Computed values

When Ni₂Rb₃Cl₉ in P2/c is calculated with DFT-r2SCAN, the magnetic moment per atom is 0.14 μB/atom.

When VMg₂O₃ in Fddd is calculated with DFT-HSE06, the theoretical min. direct gap is 3.41 eV, the crystal density is 4.31 g/cm3 and the energy relative to competing phases is -9 meV/atom.

We ran r2SCAN+rVV10 on Sc2SbS5 in C2 and found that its formation enthalpy is -1.44 eV atom⁻¹.

We ran DFT-r2SCAN on CuRuO3 in Pmmm and found that its average volume per atom is 13.6 Å³ per atom.

We ran DFT-HSE06 on BiNbReO6 in P-1 and found that its formation enthalpy is -1.87 eV atom⁻¹.

When Bi₃Pd₅Sc₂ in Pm is calculated with r2SCAN+rVV10, the crystal density is 9.98 g/cm3, the energy relative to competing phases is 69 meV/atom, the cohesive energy E_c is 4.46 eV atom⁻¹ and the DOS at the Fermi level is 0.29 per eV per atom.

When ScFe₂SbS₅ in P-1 is calculated with r2SCAN+rVV10, the formation enthalpy is -0.92 eV atom⁻¹.

When Sr₂SbI in R-3m is calculated with DFT-r2SCAN, the formation enthalpy is -1.58 eV atom⁻¹.

When MnSiN2 (Pna21) is measured, the band gap is 3.5 eV (powder, diffuse reflectance). When MnSiN₂ in Pna2₁ is calculated with DFT-HSE06, the theoretical band gap E_g is 3.87 eV.

When Fe₂NiO₄ (010) in C2/m is calculated with r2SCAN+U, the surface energy γ is 1.58 J m⁻².

We ran r2SCAN+rVV10 on CrGaGeS₅ in P-1 and found that its crystal density is 3.56 g/cm3, its energy relative to competing phases is 30 meV/atom and its cohesive energy E_c is 3.99 eV atom⁻¹.

When V₆SbP in Pmna is calculated with PBEsol+DMFT at 600 K with a fixed double counting, paramagnetic, the DMFT spectral gap in the paramagnetic state is 0.0 eV, the m*/m_DFT from DMFT is 1.30, the DMFT-calculated electronic heat capacity coefficient per f.u. is 12.1 mJ/(mol K²), the max. local √⟨m_z²⟩ (DMFT) is 1.88 μ_B and the maximum single-axis long-lived local moment of the paramagnetic phase from DMFT is 0.20 μ_B.